## TlAuI₂ in C2/m, #12, +1% uniaxial deformation along [001]
r²SCAN results
lattice constant b: 6.181 Å
lattice constant c: 6.434 Å
density: 6.442 g/cm³
mean distance to the nearest neighbour: 2.737 Å
shortest distance from I to its first shell of neighbours: 2.576 Å
longest distance from I to its first shell of neighbours: 2.576 Å

## SrPtAuZn in R3m, #160
HSE06 results
remark: without LO-TO splitting
highest zone-center phonon frequency: 188 cm-1

## Sn₃O₄ in P2₁/c, #14
rVV10 results
remark: without LO-TO splitting
highest zone-center phonon frequency: 654 cm-1
experimental value: Sn3O4 (monoclinic, P21/c): highest zone-centre phonon = 700 cm⁻¹ (film, 295 K, Raman)

## Li₂CuAsS₄ in I4̄2m, #121
MACE-MPA-0 (machine-learned potential) results
volume: 20.0 Å³/atom